DFT results

## Al₂NP in Pmn2₁
DFT-PBEsol results
lowest optical phonon at the zone centre (negative if imaginary): 83.39 cm⁻¹

## BiAsTe₃ in P2₁/m
PET-OMat-S (machine-learned potential) results
lowest optical phonon at the zone centre (negative if imaginary): 21.11 cm⁻¹

## IrTeBr in P3m1
vdW-DF2 results
lowest optical phonon at the zone centre (negative if imaginary): 91.84 cm⁻¹

## Ti₃WN₆ in Cmc2₁
PET-OMAD-S (machine-learned potential) results
lowest optical phonon at the zone centre (negative if imaginary): 36.58 cm⁻¹

## Cs3In3P2 in R-3m
SevenNet-0 (machine-learned potential) results
remark: doubtful: it relaxed to a cell whose proportions differ from the given one's by over 8%
lowest optical phonon at the zone centre (negative if imaginary): 19.62 cm⁻¹

## Hf2FeSi in Amm2
MACE-MPA-0 (machine-learned potential) results
lowest optical phonon at the zone centre (negative if imaginary): 97.05 cm⁻¹

## RbNa2P in Pmmn
DFT-PBEsol results
lowest optical phonon at the zone centre (negative if imaginary): 52.33 cm⁻¹

## C₁₆H₁₀O₄S₁₀ in P1̄, at 1 GPa
r2SCAN+D3(BJ) results
lowest optical phonon at the zone centre (negative if imaginary): 32.51 cm⁻¹

## CsNaVF2Br4 in I-4m2
SevenNet-0 (machine-learned potential) results
lowest optical phonon at the zone centre (negative if imaginary): -73.83 cm⁻¹

## BaSrAgP in F-43m
DFT-PBEsol results
lowest optical phonon at the zone centre (negative if imaginary): 83.00 cm⁻¹
onset of strong absorption (10 per μm): 0.621 eV
reflectance at 589 nm: 35.56 %
refractive index at 589 nm: 3.604
extinction coefficient at 589 nm: 1.083
refractive index at 193 nm: 0.966

## Ba₃Mg₂Cu₂As₄ in P3̄m1
SevenNet-l3i5+D3(BJ) (machine-learned potential) results
lowest optical phonon at the zone centre (negative if imaginary): 43.56 cm⁻¹

## Mg₂InN in R3̄m
PET-OMat-S (machine-learned potential) results
lowest optical phonon at the zone centre (negative if imaginary): 40.68 cm⁻¹

## ordered ZnS₀.₅Se₀.₅ in R3m
DFT-PBEsol results
lowest optical phonon at the zone centre (negative if imaginary): 60.86 cm⁻¹
mean electronic relative permittivity: 6.726
long-wavelength refractive index (mean over directions): 2.593

## HfTaS₂Te₂ in P3m1
rVV10 results
lowest optical phonon at the zone centre (negative if imaginary): 21.22 cm⁻¹

## Sr₂CrF₆ in Cmce
SevenNet-0 (machine-learned potential) results
lowest optical phonon at the zone centre (negative if imaginary): 28.12 cm⁻¹

## chalcopyrite LiAlTe₂
DFT-PBEsol results
lowest optical phonon at the zone centre (negative if imaginary): 45.39 cm⁻¹
mean electronic relative permittivity: 6.302
long-wavelength refractive index (mean over directions): 2.510
birefringence (extraordinary less ordinary index): 0.066

## Hg2ZnO3 in Cmc21
SevenNet-l3i5 (machine-learned potential) results
lowest optical phonon at the zone centre (negative if imaginary): 38.31 cm⁻¹

## Ta2Ni2Zn3 in C2/m
MACE-MPA-0 (machine-learned potential) results
lowest optical phonon at the zone centre (negative if imaginary): 81.46 cm⁻¹

## K₂CP₂ in I4/mmm
SevenNet-0 (machine-learned potential) results
lowest optical phonon at the zone centre (negative if imaginary): 60.29 cm⁻¹

## La3NbO7 in Pnma
DFT (r2SCAN) results
lowest optical phonon at the zone centre (negative if imaginary): 31.64 cm⁻¹
mean electronic relative permittivity: 4.578
long-wavelength refractive index (mean over directions): 2.140

## NaCa₂GaO₄ in I4̄2m
MACE-MPA-0 (machine-learned potential) results
remark: doubtful: it relaxed to a cell whose proportions differ from the given one's by over 8%
lowest optical phonon at the zone centre (negative if imaginary): 152.7 cm⁻¹

## ordered Cs₀.₅Na₂.₅As in Immm
DFT-PBEsol results
lowest optical phonon at the zone centre (negative if imaginary): 29.82 cm⁻¹

## Zn₂BiI in P4/mmm
PET-OMat-S (machine-learned potential) results
lowest optical phonon at the zone centre (negative if imaginary): -41.88 cm⁻¹

## VNi₂Al in P4/mmm, (001)-plane biaxial strain: +2%
vdW-DF-cx results
lowest optical phonon at the zone centre (negative if imaginary): 167.5 cm⁻¹

## NiPt₂Al₄ in C2/m
SevenNet-0 (machine-learned potential) results
lowest optical phonon at the zone centre (negative if imaginary): 45.87 cm⁻¹

## Mn₂FePtNi₂ in P3m1
PET-OMat-S (machine-learned potential) results
lowest optical phonon at the zone centre (negative if imaginary): 100.0 cm⁻¹

## V₄W₃ in R3̄m
MACE-MPA-0 (machine-learned potential) results
lowest optical phonon at the zone centre (negative if imaginary): 122.5 cm⁻¹

## Y2Co5As2 in P4/mmm
DFT (r2SCAN) results
remark: doubtful
lowest optical phonon at the zone centre (negative if imaginary): 74.82 cm⁻¹

## Ni3In2 in P-3m1
MACE-MPA-0 (machine-learned potential) results
lowest optical phonon at the zone centre (negative if imaginary): 95.93 cm⁻¹

## TiNi₂Pd in P4/mmm
DFT-PBEsol results
lowest optical phonon at the zone centre (negative if imaginary): 157.6 cm⁻¹

## wurtzite LiBr in P63mc
DFT-PBEsol results
lowest optical phonon at the zone centre (negative if imaginary): 43.12 cm⁻¹
mean electronic relative permittivity: 2.845
long-wavelength refractive index (mean over directions): 1.687
birefringence (extraordinary less ordinary index): 0.013
expt.: LiBr (Fm-3m): electronic permittivity = 3.16, refractive index = 1.784 (at 589.3 nm)

## Pb₂CdSnTe₄ in Cmmm
DFT-PBEsol results
lowest optical phonon at the zone centre (negative if imaginary): 22.61 cm⁻¹
reflectance at 589 nm: 68.98 %
refractive index at 589 nm: 4.838
extinction coefficient at 589 nm: 5.321
refractive index at 193 nm: 1.270
extinction coefficient at 193 nm: 1.901